formula; symmetry; case; functional; V/N [Å^3/atom]; measured
C6H6N2OS2; P21; at 2 GPa; rVV10; 10.2; C6H6N2OS2 (P21) at ambient pressure: volume = 11.79 Å³/atom (203 K, diffraction)